Zr2WRe3 (#148)
functional: DFT-r2SCAN
V/N: 17.6 Å³ per atom

Ni3(Se2O7)(SeO4)2 (#12)
functional: r²SCAN+U+rVV10
V/N: 12.5 Å³ per atom

Ca2IrTaO6 (#14)
functional: DFT-r2SCAN
V/N: 11.8 Å³ per atom

AuV13Mo14O77 (R3)
functional: r²SCAN+rVV10
V/N: 13.7 Å³ per atom

Th7Co4Si9 (#174)
functional: DFT-r2SCAN
V/N: 20.4 Å³ per atom

NaHg (#221)
functional: DFT-r2SCAN
V/N: 24.8 Å³ per atom
expt.: NaHg (Cmcm): volume 25.26 Å³/atom (diffraction)

Ti4RuSe8 (#164)
functional: DFT-r2SCAN
V/N: 20.4 Å³ per atom

Ba6Ge2O (#14)
functional: DFT-r2SCAN
V/N: 37.9 Å³ per atom

Mg2Tc(BF4)6 (#2)
functional: r²SCAN+rVV10
V/N: 11.4 Å³ per atom

Mg3Zr12O2 (#165)
functional: DFT-r2SCAN
V/N: 21.0 Å³ per atom

SrNb3O6 (#174)
functional: DFT-r2SCAN
V/N: 14.3 Å³ per atom

Co2Ni2Cu (P-3m1)
functional: DFT-r2SCAN
V/N: 10.8 Å³ per atom

AcTh3Ru4 (#6)
functional: DFT-r2SCAN
V/N: 23.0 Å³ per atom

Zr2InCSb (#160)
functional: DFT-r2SCAN
V/N: 20.0 Å³ per atom

SnO(SO4) (#15)
functional: DFT-r2SCAN
V/N: 12.6 Å³ per atom

Tm5PdGe2 (#63)
functional: DFT-r2SCAN
V/N: 23.6 Å³ per atom

Rb2CaSe2 (#72)
functional: r²SCAN+rVV10
V/N: 37.8 Å³ per atom

Li4Ca4Si2S5 (#164)
functional: DFT-r2SCAN
V/N: 19.9 Å³ per atom

BaMo3O10 (#14)
functional: DFT-HSE06
V/N: 14.2 Å³ per atom

La2S3 (#122)
functional: r²SCAN+rVV10
V/N: 24.9 Å³ per atom
expt.: La2S3 (Pnma): volume 25.78 Å³/atom (diffraction)

GaAl8N9 (P3m1)
functional: DFT-r2SCAN
V/N: 10.5 Å³ per atom

KLi3Ba2Y2ZrO9 (C2221)
functional: DFT-r2SCAN
V/N: 14.2 Å³ per atom

WTeS (Pnnm)
functional: r²SCAN+rVV10
V/N: 21.8 Å³ per atom

LaMo2Si2C (#123)
functional: DFT-r2SCAN
V/N: 16.4 Å³ per atom

LiMgCd2ZnAlS6 (P1)
functional: r²SCAN+rVV10
V/N: 21.8 Å³ per atom

NaMn6Ti8O24 (#47)
functional: DFT-HSE06
V/N: 10.4 Å³ per atom

Sr3TeO6 (#14)
functional: r²SCANh
V/N: 14.8 Å³ per atom
expt.: Sr3TeO6 (P-1): volume 14.36 Å³/atom (296 K, diffraction)

Mn6C3Sb2 (#84)
functional: DFT-r2SCAN
V/N: 13.4 Å³ per atom

ordered IrSb1.5As1.5 (#148)
functional: r²SCAN+rVV10
V/N: 22.0 Å³ per atom

RbZn3RhSe5 (#160)
functional: DFT-HSE06
V/N: 23.5 Å³ per atom

Ca2Al2Hf2O9 (#60)
functional: DFT-r2SCAN
V/N: 12.5 Å³ per atom

BeGa2GeAs4 (I-42m)
functional: r²SCAN+rVV10
V/N: 21.0 Å³ per atom